First-principles data

Formula, Symmetry, Case, Functional, Calculated E_g [eV], experimental value
monoclinic Sr2Ag2In, C2/c, "(010) facet, film 6.1 angstroms in thickness", DFT (LDA), 0.00, -
beta-WB, Cmcm, -, DFT-PBEsol, 0.00, "band gap 0 eV (a metal, no gap)"
RbKS, Pnma, "(001) surface, 9.4 Å film", N12-SX, 2.29, -
Zr2ZnIn, -, "slab model of the (100) surface, film thickness ca. 11 Å, Miller indices {110} in the underlying tetragonal lattice, Ga substitution at the outermost In positions", DFT-HSE06, 0.00, -
tetragonal Sc4ZrNi5, P4/mmm, -, HSE12s, 0.00, -
Hf2NbAl, Cmcm, -, HSEsol, 0.00, -
YPdBi2, P4/nmm, -, BLYP, 0.00, -
trigonal Cs2BiF6, P-3m1, "(10-10) facet, film 16.8 angstroms in thickness", DFT-HSE06, 0.00, -
rhombohedral Be6NiZn, R-3m, "(11-20) facet, film 5.5 angstroms in thickness", PBEsol+DMFT, 0.00, -
zircon-type TmVO4, -, -, HISS, 5.19, band gap 3.7 eV (optical measurement)
tetragonal OsIn3, P42/mnm, -, DFT-HSE06, 0.84, -
orthorhombic Ba3SiCl2, Immm, "(100) facet, film 11.7 angstroms in thickness", DFT (LDA), 0.00, -
MgScNi, -, "slab model of the (001) surface, thickness t ≈ 8 Å (ordered-cell indices)", DFT-HSE06, 0.00, -
hexagonal NbMoC2, P-62m, -, WC, 0.00, -
orthorhombic CoCrO4, Cmcm, "(110) facet, film 8.9 angstroms in thickness", HSE12s, 2.75, -
orthorhombic Pd4Sn, Fdd2, -, DFT-HSE06, 0.00, -
orthorhombic LiLa2O3H, Immm, "(010) facet, film 3.7 angstroms in thickness", N12-SX, 4.24, -
WCo3Al2, P4/mmm, "(101) surface, 10.5 Å film", optB88-vdW, 0.00, -
tetragonal Pr2BiO2, I4/mmm, -, DFT-HSE06, 0.00, -
Cu3Sn, -, "slab model of the (111) surface, ca. 9 Å thick, outermost tin exchanged for indium", DFT (LDA), 0.00, -
orthorhombic Ca2SiS4, Fddd, "(010) facet, film 11.9 angstroms in thickness", N12, 2.72, -
MgCu5, -, "(110) film, about 10 Å thick ({311} on the underlying cubic axes), with Ag for the outermost Cu", DFT-HSE06, 0.00, -
orthorhombic ordered AgCl0.5Br0.5, Fmm2, "(010) facet, film 5.9 angstroms in thickness", DFT-PBEsol, 1.89, -
trigonal BeCdZnTe3, P3m1, -, HSE12, 2.40, -